DFT results

## InGaSeTe [R3m]
PBEsol+D3 results
calculated band gap: 0.28 eV

## Sr2AlBiO6 [Fm-3m], at a pressure of 3 GPa
LDA results
calculated band gap: 0.39 eV

## W2MoO9 [P-3m1], uniaxial strain ε = +3% along [0001]
HSE06@PBE results
calculated band gap: 1.90 eV

## ordered Cd0.5Zn0.5Te [P3m1]
AM05 results
calculated band gap: 0.79 eV

## ordered AlP0.25As0.75 [Pmm2]
GW (G0W0@PBE) results
calculated band gap: 1.94 eV

## rock-salt GaN [Fm-3m]
LDA results
calculated band gap: 0.18 eV
lab value: GaN (hexagonal, P63mc): band gap = 3.4 eV

## HfZrGe2O8 [Pmm2]
PBE+D3(BJ) results
calculated band gap: 1.08 eV

## Na2PO8Br [P3]
LDA results
calculated band gap: 0.00 eV

## HfZr2S6 [P-3m1]
HSE06@PBE results
calculated band gap: 1.86 eV

## GaAl3O6 [R3]
HSE06 results
calculated band gap: 6.73 eV
lab value: GaAl3O6 (alloy, R-3c): band gap = 7.88 eV (film, XPS energy-loss onset)

## BaSr2Pb3O9 [P-3m1]
PBEsol results
calculated band gap: 0.00 eV

## Bi2Te3, sheet
vdW-DF results
calculated band gap: 0.99 eV

## PtPd4RuSi3 [Pm]
PBE results
calculated band gap: 0.00 eV

## In3Al2GaP3As3 [Cm], uniaxial strain ε = -1% along [001]
GLLB-SC results
calculated band gap: 2.01 eV

## BaAlBO3F2 [P-62c], uniaxial strain ε = -0.75% along [0001]
HSE06@PBE results
calculated band gap: 8.35 eV
lab value: unstrained BaAlBO3F2 (P-62c): optical gap = 7.52 eV (UV absorption edge)

## ScBiO2Se [I4mm]
r2SCAN results
calculated band gap: 1.81 eV

## ZnO [F-43m], -0.8% uniaxial strain along [111]
PBEsol results
calculated band gap: 0.54 eV
lab value: unstrained ZnO (zinc blende, F-43m): band gap = 3.27 eV

## ordered TlCl0.5Br0.5 [P4/mmm]
HSE06@PBE results
calculated band gap: 2.46 eV

## Rb2CaH4 [I4/mmm], -3% biaxial strain in the (110) plane
PBEsol results
calculated band gap: 3.09 eV

## Pt5Al3 [Pbam], (001)-plane biaxial strain: +1.2%
PBEsol results
calculated band gap: 0.00 eV

## ordered Mg0.25Zn0.75O [Cm]
WC results
calculated band gap: 1.17 eV
lab value: Mg0.25Zn0.75O (alloy, wurtzite, P63mc): band gap = 3.8 eV (film, 300 K, optical absorption)

## In5AlN6 [P-4m2]
HSE06 results
calculated band gap: 0.98 eV

## La3YO6 [Pm], (001)-plane biaxial strain: -1%
PBEsol results
calculated band gap: 3.69 eV

## ordered In0.5Al0.5N [Cm], (001)-plane biaxial strain: +0.8%
HSE06@PBE results
calculated band gap: 2.21 eV
lab value: In0.5Al0.5N (alloy, wurtzite, P63mc): optical gap = 2.56 eV (film, sputtered on sapphire, degenerate n-type 10^20-10^21 cm-3, Burstein-Moss shifted)